* Sc4Rh5In in P4/mmm: MACE-MPA-0 (machine-learned potential) formation enthalpy -0.92 eV per atom
* MgSc<sub>2</sub>N in P6<sub>3</sub>/mmc: r²SCAN+rVV10 formation enthalpy -1.11 eV per atom
* Ga<sub>3</sub>AlP<sub>2</sub>Sb<sub>2</sub> in Pmm2: GAM formation enthalpy -0.06 eV per atom
* Lu<sub>2</sub>ScCuO<sub>6</sub> in P-1: GGA-PBEsol formation enthalpy -2.82 eV per atom
* Cs2NaLiGe2F12 in C2: PET-MAD-S 1.6+D3(BJ) (machine-learned potential) formation enthalpy -3.00 eV per atom
* Pb2TiSnO6 in P4/mmm: SevenNet-l3i5+D3(BJ) (machine-learned potential) formation enthalpy -1.90 eV per atom
* Zr<sub>4</sub>Ag<sub>3</sub>Pd<sub>5</sub>Sn<sub>4</sub> in P-43m: mBEEF formation enthalpy -0.61 eV per atom
* Sc<sub>3</sub>Cu<sub>4</sub>Si<sub>2</sub> in P-62m: HSE (remark: doubtful: it includes the strain energy of another functional's geometry) formation enthalpy -0.55 eV per atom
* In<sub>2</sub>Te in Cmcm: LDA (remark: doubtful: it includes the strain energy of another functional's geometry) formation enthalpy -0.14 eV per atom; vs experimental value: In2Te (orthorhombic, Pnnm): formation enthalpy = -79.9 kJ/mol, or -0.276 eV/atom (298 K)
* Y<sub>2</sub>Zr<sub>2</sub>N<sub>3</sub> in C2/m: r²SCAN+D3(BJ)-ATM+SOC (remark: doubtful: it includes the strain energy of another functional's geometry) formation enthalpy -1.73 eV per atom
* CuGaSe<sub>2</sub> in I-42m: PET-MAD-S 1.6 (machine-learned potential) formation enthalpy -0.46 eV per atom; vs experimental value: CuGaSe2 (I-42d): formation enthalpy = -316.6 kJ/mol
* Au<sub>3</sub>Ag<sub>2</sub>Zn<sub>2</sub> in C2/m: HSE (remark: doubtful: it includes the strain energy of another functional's geometry) formation enthalpy -0.14 eV per atom
* Tl<sub>2</sub>HfBr<sub>2</sub>I<sub>4</sub> in C2/m: GGA-PBEsol formation enthalpy -1.09 eV per atom
* CaAu<sub>2</sub>Al in P6<sub>3</sub>/mmc: r²SCAN formation enthalpy -0.71 eV per atom
* Cs<sub>2</sub>CuAuCl<sub>2</sub>Br<sub>4</sub> in I4/mmm: SCAN+rVV10 (remark: doubtful: it includes the strain energy of another functional's geometry) formation enthalpy -1.29 eV per atom
* hexagonal Ga<sub>2</sub>S<sub>3</sub>: WC (remark: doubtful: it includes the strain energy of another functional's geometry) formation enthalpy -0.69 eV per atom; vs experimental value: Ga2S3 (Cc): formation enthalpy = -1.07 eV/atom (298 K, thermochemical tables)
* NaGaAs in C2/m: r²SCAN formation enthalpy -0.51 eV per atom
* SrLa2Ag6 in P6/mmm: rMS-RPBEl (remark: doubtful: it includes the strain energy of another functional's geometry) formation enthalpy -0.29 eV per atom
* LiCo<sub>6</sub>Ge<sub>6</sub> in P6/mmm: GGA-PBEsol formation enthalpy -0.34 eV per atom
* Na5HCl4 in C2/m: OFR2 (remark: doubtful: it includes the strain energy of another functional's geometry) formation enthalpy -1.57 eV per atom
* BaAgCuSeS in C2/m: r²SCAN+SOC formation enthalpy -1.04 eV per atom
* CdPbHg<sub>6</sub>Se<sub>8</sub> in Pm: vdW-DF2 (remark: doubtful: it includes the strain energy of another functional's geometry) formation enthalpy -0.21 eV per atom
* La<sub>2</sub>Zr<sub>2</sub>GeO<sub>9</sub> in C2/m: HSE formation enthalpy -3.19 eV per atom
* LiRuO3 in C2/m: r²SCAN formation enthalpy -1.42 eV per atom